Calculated properties

## orthorhombic Sr-Gd-Bi compound SrGdBi3 in Pnna
PBE+U results
largest spin moment on one atom: 6.940 μB

## MnOs4C2P in I4/mcm
PBE results
largest spin moment on one atom: 2.120 μB

## tetragonal magnesium zinc fluoride MgZnF4 in I4_1/a
PBE results
density: 3.953 g/cm³
mean distance to the nearest neighbour: 1.968 Å
lattice constant a: 5.013 Å
lattice constant c: 11.08 Å
mean distance from the Mg site to its 8 nearest neighbours: 2.261 Å

## monoclinic ZrTi3Si3Ge in Pm, -1.2% biaxial strain in the (001) plane
r²SCAN results
volume: 15.6 Å³ per atom

## trigonal niobium molybdenum nitride NbMoN2 in P-3m1
PBEsol results
volume: 10.2 Å³ per atom

## monoclinic H2CdO2 in Cm, -1% uniaxial strain along [100]
LDA results
volume: 9.3 Å³ per atom
experimental value: unstrained H2CdO2 (Cm): volume 9.85 Å³/atom (diffraction)

## orthorhombic BaF2 in Pnma
PBEsol results
lowest optical phonon at the zone centre (negative if imaginary): 38.20 cm⁻¹
mean electronic relative permittivity: 2.628
long-wavelength refractive index (mean over directions): 1.621
experimental value: refractive index 1.518 (PbCl2 type, at 589 nm); BaF2 (Fm-3m): electronic permittivity 2.15

## HgMgS2 in P3m1, +1% uniaxial strain along [0001]
SevenNet-l3i5 (machine-learned potential) results
energy relative to the unstrained cell: 0.471 meV/atom
uniaxial stress, positive in tension: 0.606 GPa

## tetragonal NaO4I in I4_1/a, +2.4% uniaxial strain along [110]
r²SCAN results
lowest optical phonon at the zone centre (negative if imaginary): 98.72 cm⁻¹

## monoclinic titanium niobium tantalum carbide TiNb2TaC4 in P2/m, +3.6% uniaxial strain along [010]
LDA results
density of states within about 0.2 eV of the Fermi level: 0.360 states/eV per atom

## hafnium niobium selenide Hf3NbSe8, free-standing 2D crystal
PBEsol results
formation energy: -1.16 eV per atom

## orthorhombic Mo-Pt-Ag compound Mo2PtAg in Pmm2, -3.6% uniaxial strain along [010]
LDA results
volume: 14.8 Å³ per atom

## monoclinic niobium titanium oxide NbTi3O8 in C2/m, +1.2% biaxial strain in the (100) plane
PBEsol results
volume: 10.8 Å³ per atom

## trigonal Zr2Sn2S7Se in P3m1
RPBE results
computed band gap: 0.53 eV

## GeSiC2 in P-4m2, -0.75% biaxial strain in the (001) plane
GLLB-SC results
hole mass (harmonic mean over directions): 0.419 m_e

## tetragonal HfGeO4 in P-4m2
AM05 results
computed band gap: 0.93 eV